Calculated properties

[OFR2] Ta2AuSi (space group P4/mmm): calculated band-gap energy = 0.0 eV
[DFT (r2SCAN)] Mg3BN3 (space group P4/mmm) (remark: without LO-TO splitting): top zone-centre optical mode = 1778 cm-1
[optB88-vdW] Cd4ZnS5 (space group I-4m2): V/N = 25 Å^3/atom
[mBJ] InAl3P2Sb2 (space group Cmm2): average electron effective mass = 0.24 m_0
[MS-B86bl] Hf2NbSe6 (space group R-3) (remark: doubtful: it includes the strain energy of another functional's geometry): E_f = -1.1 eV atom⁻¹
[WC] Ge3Te (space group P4/mmm) (remark: doubtful): electronic DOS in a window of about ±0.2 eV centered on the Fermi energy = 0.470 states/eV per atom, mean Fermi velocity ⟨vF⟩ = 8.179 10⁵ m/s
[DFT (LDA)] Cu2Mg2Ba (space group I4/mmm), [001] axis strained uniaxially by -1.5% (remark: doubtful): strain energy = 0.642 meV/atom
[rSCAN] Pd, [111] axis strained uniaxially by -1.6%: V/N = 15 Å^3/atom [lab value: unstrained Pd (Fm-3m): volume = 14.71 Å³/atom (diffraction)]
[PET-MAD-S 1.6 (machine-learned potential)] VP (space group P-6m2): V/N = 13 Å^3/atom [lab value: VP (P63/mmc): volume = 13.62 Å³/atom (diffraction)]
[DFT (r2SCAN)] Hf2CrMn3 (space group R-3m), +0.75% uniaxial strain along [1-100] (remark: doubtful; without LO-TO splitting): top zone-centre optical mode = 340 cm-1
[hybrid DFT (HSE06)] Mo3Ru3N4 (space group P4mm): calculated band-gap energy = 0.0 eV
[hybrid DFT (HSE06)] SnAgZr (space group F-43m): lowest Γ-point phonon frequency excluding acoustic modes (imaginary reported as negative) = 151.4 cm-1
[rev-vdW-DF2] In2C3N6 (space group R-3c): V/N = 14 Å^3/atom
[DFT (LDA)] PtSi2 (space group Pnnm): electronic DOS in a window of about ±0.4 eV centered on the Fermi energy = 0.325 states/eV per atom
[DFT (PBEsol)] NiPt (space group R-3m), lattice fixed to that of CuNi: total magnetic moment per atom = 0.4 μ_B/atom [lab value: unstrained Ni0.5Pt0.5 (alloy, Fm-3m): saturation moment per atom = 0.22 μB (average moment per atom)]
[DFT (PBEsol)] AgPt4 (space group I4/m): V/N = 15 Å^3/atom
[PET-OMat-S (machine-learned potential)] CsZnAs (space group P63/mmc): bulk modulus K = 26 GPa
[WC] HfLa2MgO6 (space group R-3) (remark: doubtful: it includes the strain energy of another functional's geometry): E_f = -3.5 eV atom⁻¹
[r2SCAN+D3(BJ)] In2SnGeTe6 (space group P31m): frequency of the highest optical mode at Γ in the computed cell = 251.8 cm-1, enthalpy of mixing ΔH_mix from the P-31m end members InGeTe3 and InSnTe3 = 2.794 meV/atom
[rev-vdW-DF2] ordered Zr0.5Ti0.5Si (space group Amm2): electronic DOS in a window of about ±0.2 eV centered on the Fermi energy = 0.331 states/eV per atom, mean Fermi velocity ⟨vF⟩ = 3.700 10⁵ m/s
[DFT (r2SCAN)] AlTi5C2 (space group P-6m2), lattice fixed to that of Zr5AlC2: electronic DOS in a window of about ±0.2 eV centered on the Fermi energy = 0.770 states/eV per atom
[WC] BaSn2Te3 (space group P-3m1): calculated band-gap energy = 0.7 eV
[DFT (PBEsol)] Mg3ZnSe4 (space group R-3m) (remark: without LO-TO splitting): top zone-centre optical mode = 327 cm-1
[MACE-MPA-0 (machine-learned potential)] Ga2Sc6O (space group Fm-3m): longitudinal sound velocity vl (polycrystalline) = 5.803 km/s, speed of sound (shear waves, polycrystal) = 3.365 km/s, Debye temperature (elastic) = 418.4 K